DFT results

We ran GGA-PBEsol on Cs2Cu2Cl2IBr (Amm2) (+3% strain applied along the [001] axis) (remark: without LO-TO splitting) and found that its maximum zone-center phonon frequency (no LO-TO splitting) is 252 cm^-1.
When Ca2HgNAs (P4/mmm) is calculated with r²SCAN, the heat of formation is -0.74 eV/atom.
When full-Heusler MnPd2Sn is calculated with HSE, the D(E) averaged from about 0.2 eV below to about 0.2 eV above EF is 0.304 states/eV per atom, the degree of spin polarisation around EF is -7.50 % and the largest on-site spin moment is 4.500 Bohr magnetons. When it is measured, the ordered moment is 4.23 μB (for Mn, magnetic and neutron diffraction study).
We ran HSE on Ba3Sc2ZrO9 (P-3m1) and found that its average volume per atom is 14.6 Å³ per atom.
When CaAg4P2 (Cmmm) (biaxially strained by -0.8% in the (001) plane) is calculated with PET-MAD-S 1.6 (machine-learned potential) (remark: without LO-TO splitting), the maximum zone-center phonon frequency (no LO-TO splitting) is 363 cm^-1.
We ran DD-r2SCANH on ZnHfN2 (P3m1) (+4.5% uniaxial strain along [0001], other dimensions held) and found that its calculated energy gap is 3.27 eV.
We ran HSE on Cd6SeS3Te2 (C2) and found that its average distance between Se and its 4 nearest neighbours is 2.670 angstrom and its average distance between S and its 4 nearest neighbours is 2.579 angstrom.
We ran HSE12s on HfZrSnSe6 (P312) and found that its calculated energy gap is 0.53 eV.
When BaPbLu4O8 (Amm2) is calculated with HSE06+BSE, the refractive index at 589 nm including excitonic effects is 2.174.
We ran HSE on Li2CaMgBrCl5 (P1) (remark: doubtful: it includes the strain energy of another functional's geometry) and found that its ΔH_mix relative to Li2CaMgCl6 (R3) and Li2CaMgBr6 (R3) is 0.466 meV per atom.
We ran GGA-PBEsol on Ba2Sr2InGa3Al4 (I4mm) (sheared by +4.5% between the [110] and [001] axes) and found that its softest optical mode frequency at q = 0 (negative if unstable) is 63.23 cm^-1.
When AlPS4 (I-4) is calculated with LDA, the Debye temperature (elastic) is 335.7 K.